Formula & Symmetry & Case & experiment & Theory & Remark & Highest Γ-point phonon frequency [cm^-1] \\
\hline
intermetallic Fe$_{3}$CoNi$_{8}$ & P2/m & - & - & MACE-MPA-0 (machine-learned potential) & without LO-TO splitting & 264 \\
Sn$_{2}$GeSe$_{6}$ & - & atomically thin sheet & - & DFT-PBEsol & without LO-TO splitting & 275 \\
Ge$_{2}$Si & I$\bar{4}$m2 & (001)-plane biaxial strain: -1% & - & Tersoff (force field) & without LO-TO splitting & 443 \\
α-lithium aluminate & R$\bar{3}$m & (0001)-plane biaxial strain: -0.5% & - & PET-OMat-S (machine-learned potential) & without LO-TO splitting & 704 \\
WSiC$_{2}$ & P$\bar{4}$m2 & - & - & MACE-MPA-0 (machine-learned potential) & without LO-TO splitting & 698 \\
AgBGe & P6$_{3}$/mmc & - & - & PET-OMAD-S (machine-learned potential) & without LO-TO splitting & 661 \\
AlNbO$_{4}$ (aluminum niobate) & Cmmm & under uniaxial strain of +1% in the [001] direction & - & DFT (LDA) & without LO-TO splitting & 837 \\
cesium gold fluoride (Cs$_{2}$AuF$_{4}$) & I4/mmm & - & - & PET-MAD-S 1.6 (machine-learned potential) & without LO-TO splitting & 401 \\
intermetallic WMo & Cmmm & under uniaxial strain of +0.5% in the [001] direction & - & DFT-PBE & without LO-TO splitting & 240 \\
silver copper germanide (AgCu$_{2}$Ge) & Pm & - & - & SevenNet-l3i5 (machine-learned potential) & without LO-TO splitting & 206 \\
Au2NaClBr2 & P3m1 & at 1 GPa & - & DFT-PBE & without LO-TO splitting & 158 \\
α-cesium chloride & Pm$\bar{3}$m & (110)-plane biaxial strain: +1.5% & CsCl (Pm-3m): highest zone-centre phonon 101 cm⁻¹ (film, far-infrared transmission) & DFT (LDA) & without LO-TO splitting & 114 \\
GeSSe & - & sheet & - & SevenNet-0 (machine-learned potential) & without LO-TO splitting & 311 \\
scandium indium nitride (ScInN$_{2}$) & C2/m & strained +0.75% in shear between [001] and [010] & - & DFT-PBEsol & without LO-TO splitting & 583 \\
GaAlNP & R3m & - & - & DFT-PBE & without LO-TO splitting & 612 \\
potassium sodium sulfide (K$_{5}$NaS$_{3}$) & P$\bar{6}$2m & - & - & DFT-PBE & without LO-TO splitting & 276 \\
intermetallic Co$_{2}$PtPd$_{3}$Ni$_{6}$ & Pmm2 & - & - & MACE-MPA-0 (machine-learned potential) & without LO-TO splitting & 243 \\
cobalt platinum nickel silicide (CoPt$_{2}$NiSi$_{4}$) & Pm & - & - & MACE-MPA-0 (machine-learned potential) & without LO-TO splitting & 418 \\
Ta$_{2}$CN & P$\bar{6}$m2 & under uniaxial strain of +1.2% in the [0001] direction & - & SevenNet-0 (machine-learned potential) & without LO-TO splitting & 597 \\
W$_{2}$CSi & R$\bar{3}$m & - & - & PET-OMat-S (machine-learned potential) & without LO-TO splitting & 643 \\
Pb$_{3}$GeS$_{4}$ & P4/mmm & - & - & DFT (LDA) & without LO-TO splitting & 255 \\
Ga$_{2}$PAs & P$\bar{4}$m2 & - & - & DFT-PBE & without LO-TO splitting & 350 \\
Pb$_{2}$SeTe & R$\bar{3}$m & - & - & DFT-PBE & without LO-TO splitting & 118 \\
rutile tin dioxide & - & - & highest zone-centre phonon 776 cm⁻¹ (rutile, single crystal, B2g, Raman) & r2SCAN+D3(BJ)-ATM & without LO-TO splitting & 770 \\